{"compound": "ordered TaW0.5Mo0.5", "space_group": "Fm-3m, cubic", "method": "DFT-PBEsol", "remark": "doubtful: two programs disagree under PBEsol", "room-temperature resistivity [micro-ohm cm]": 4.6}
{"compound": "C40 VSi2", "space_group": "P6222, hexagonal", "method": "DFT-PBEsol", "formation energy per atom [eV atom⁻¹]": -0.59, "expt.": "formation enthalpy = -125.6 kJ/mol (hexagonal)"}
{"compound": "1T-TiS2", "method": "MS-PBEl", "theoretical band-gap energy [eV]": 0.18, "expt.": "band gap = 0.2 eV (approximate, degenerate semiconductor)"}
{"compound": "BaCdO2", "space_group": "P3121, trigonal", "method": "PET-OMat-S (machine-learned potential)", "B_0 [GPa]": 68}
{"compound": "GeI2", "space_group": "R-3m, rhombohedral", "method": "DFT (LDA)", "atomic volume [A^3/atom]": 33.4, "expt.": "GeI2 (P-6m2): volume = 32.94 Å³/atom (diffraction)"}
{"compound": "MgW4AlC2", "space_group": "P-6m2, hexagonal", "method": "r²SCAN+SOC", "formation energy per atom [eV atom⁻¹]": 0.11}
{"compound": "InGaAl4P2Sb4", "space_group": "Cm, monoclinic", "method": "PBEsol+D3(BJ)", "remark": "doubtful: it includes the strain energy of another functional's geometry", "mixing energy relative to GaAl2PSb2 and InAl2PSb2 in the Imm2 structure [meV per atom]": 0.989}
{"compound": "Rb2PtSe2", "space_group": "Immm, orthorhombic", "system": "biaxially strained by +3.6% in the (100) plane", "method": "B3LYP", "theoretical band-gap energy [eV]": 2.28}
{"compound": "W2CSi", "space_group": "Pmm2, orthorhombic", "method": "DFT-HSE06", "remark": "without LO-TO splitting", "top zone-centre optical mode [1/cm]": 677}
{"compound": "BaGa3Mg", "space_group": "I4mm", "method": "HISS", "atomic volume [A^3/atom]": 23.9}
{"compound": "NaH2N", "space_group": "P-421m", "system": "-1.5% biaxial strain in the (001) plane, other dimensions held", "method": "HSE06+D3", "remark": "doubtful: the cell may not be fully relaxed; without LO-TO splitting", "top zone-centre optical mode [1/cm]": 3446, "expt.": "unstrained NaH2N (Fddd): highest zone-centre phonon = 3258 cm⁻¹ (powder, 295 K, Raman spectroscopy)"}
{"compound": "Sr2MnSnO6", "space_group": "I4/m", "system": "-2.4% biaxial strain in the (001) plane", "method": "DFT-HSE06", "lattice constant a [Å]": 5.376, "lattice parameter c [Å]": 8.051, "calculated density [g cm⁻³]": 6.350, "average nearest-neighbour interatomic distance [Å]": 2.027, "smallest first-neighbour distance of oxygen [Å]": 1.862, "maximum first-shell O–neighbour separation r_max [Å]": 2.089}
{"compound": "Ba2ZnCd", "space_group": "P4/mmm", "method": "DFT-PBEsol", "room-temperature resistivity [micro-ohm cm]": 24.8}
{"compound": "MgInAlSe2S2", "space_group": "C2, monoclinic", "method": "PET-OMAD-S (machine-learned potential)", "aggregate shear-wave velocity V_S [km/s]": 2.111, "Θ_D (elastic) [K]": 239.7}
{"compound": "Y2Sc2As3S", "space_group": "Cmmm", "method": "DFT-PBEsol", "B_0 [GPa]": 88}
{"compound": "Ba2SrRuO6", "space_group": "I4/m", "system": "-1.5% biaxial strain in the (001) plane, other dimensions held", "method": "DFT-HSE06", "remark": "not the ground state; doubtful", "theoretical band-gap energy [eV]": 0.70}
{"compound": "RhCu2", "space_group": "P-3m1, trigonal", "method": "HISS", "theoretical band-gap energy [eV]": 0.00}
{"compound": "MgTiIrZn", "space_group": "F-43m", "method": "MS2", "D(E) averaged from about 0.2 eV below to about 0.2 eV above E_F [states/eV per atom]": 0.690, "⟨v_F⟩ [10⁵ m/s]": 3.532}
{"compound": "BaAg2TiF8", "space_group": "P2/m, monoclinic", "system": "biaxially strained by -1.5% in the (100) plane", "method": "DFT-r2SCAN", "atomic volume [A^3/atom]": 15.4}
{"compound": "Sc2InN3", "space_group": "Cmcm, orthorhombic", "method": "HISS+SOC", "atomic volume [A^3/atom]": 11.6}
{"compound": "Ta2MoN3", "space_group": "R32", "system": "-1% uniaxial strain along [0001]", "method": "PET-MAD-S 1.6 (machine-learned potential)", "remark": "without LO-TO splitting", "top zone-centre optical mode [1/cm]": 530}
{"compound": "ordered In0.2Ga0.2Al0.6As", "space_group": "R3m, rhombohedral", "method": "DFT-PBEsol", "remark": "doubtful", "lattice thermal conductivity κ_L along c at 300 K [W m-1 K-1]": 10.33}
{"compound": "Sr2PtAl", "space_group": "R3m, rhombohedral", "method": "optB88-vdW", "atomic volume [A^3/atom]": 33.6}
{"compound": "AgRhS2", "space_group": "R-3m", "method": "DFT-HSE06", "theoretical smallest direct gap [eV]": 2.235}
{"compound": "CuBiW2O8", "space_group": "P1", "system": "+1% biaxial strain in the (001) plane", "method": "DFT-PBEsol", "min. optical phonon freq. at Γ (imag. as negative) [1/cm]": 29.32, "average electronic part of the relative permittivity": 6.635, "direction-averaged n(0)": 2.576}
{"compound": "ordered K2Te0.5Se0.5", "space_group": "P4/mmm, tetragonal", "method": "DFT-HSE06", "remark": "without LO-TO splitting", "top zone-centre optical mode [1/cm]": 146}
{"compound": "wurtzite SiC", "system": "under uniaxial strain of +2.4% in the [1-100] direction, other dimensions fixed", "method": "rSCAN", "theoretical band-gap energy [eV]": 2.69, "expt.": "unstrained SiC (2H, P63mc): band gap = 3.2 eV"}
{"compound": "VCr3W2", "space_group": "Amm2", "method": "SevenNet-0 (machine-learned potential)", "aggregate shear-wave velocity V_S [km/s]": 1.174, "Θ_D (elastic) [K]": 167.8}
{"compound": "Al2PBi", "space_group": "I-42d, tetragonal", "method": "DFT-PBEsol", "remark": "without LO-TO splitting", "top zone-centre optical mode [1/cm]": 418}
{"compound": "Mg2Ti4CN", "space_group": "P-3m1, trigonal", "method": "DFT-PBEsol", "min. optical phonon freq. at Γ (imag. as negative) [1/cm]": 54.48, "300 K lattice-scattering resistivity in the basal plane [micro-ohm cm]": 22.44, "ρ_c (phonon-limited, 300 K) [micro-ohm cm]": 55.35, "EPC constant λ": 0.302, "300 K electron mean free path [nm]": 6.050}
{"compound": "CrIr3", "space_group": "Pm-3m, cubic", "method": "MACE-MPA-0 (machine-learned potential)", "remark": "without LO-TO splitting", "top zone-centre optical mode [1/cm]": 183}
{"compound": "CsClF6", "space_group": "R-3", "system": "+0.8% biaxial strain in the (0001) plane", "method": "DFT-r2SCAN", "remark": "without LO-TO splitting", "top zone-centre optical mode [1/cm]": 579}